First-principles data

tantalum vanadium oxide Ta₃VO₁₀ (Pm, monoclinic), +0.8% isotropic strain within the (001) plane by DFT-PBE (remark: doubtful) -> hole mass (harmonic mean over directions) 2.596 m_e
6H-carborundum by PET-OMat-S (machine-learned potential) -> volume 10.5 Å³/atom; vs experiment: volume 10.36 Å³/atom (6-layer polytype, diffraction)
Nb₂Cr₂C₃Si (P3m1, trigonal), +1% isotropic strain within the (0001) plane by DFT-r2SCAN -> computed band gap 0.00 eV
scandium aluminum gallium oxide Sc₂AlGaO₆ (R3, rhombohedral) by MACE-MPA-0 (machine-learned potential) (remark: without LO-TO splitting) -> highest zone-center phonon frequency 644 cm-1
hafnium zirconium nitride HfZrN₂ (P6̄m2, hexagonal) by revPBE (remark: doubtful) -> mean Fermi velocity 5.664 10⁵ m/s
AlInPAs (Pmm2, orthorhombic) by DFT-PBEsol -> longest distance from P to its first shell of neighbours 2.544 Å
WTa₂ intermetallic (P3̄m1, trigonal) by DFT (LDA) -> density of states within about 0.2 eV of the Fermi level 0.909 states/eV per atom
Al₄As₃P (P4̄3m, cubic) by DFT-r2SCAN -> mean electron effective mass 0.30 m_e
iridium platinum silicide IrPtSi₂ (P2₁/m, monoclinic), -1.5% isotropic strain within the (001) plane by DFT-PBE -> volume 14.7 Å³/atom
W₄Ta₃ intermetallic (I4mm, tetragonal) by MACE-MPA-0 (machine-learned potential) -> volume 17.3 Å³/atom
HfWO5 (Pm), +3% biaxial strain in the (100) plane by CHGNet 0.3.0 (machine-learned potential) -> volume 14.8 Å³/atom
SnGe2Si3N8 (Pm), +2% uniaxial strain along [010], other dimensions held by DFT-PBE -> energy relative to the unstrained cell 5.566 meV/atom, uniaxial stress, positive in tension 7.419 GPa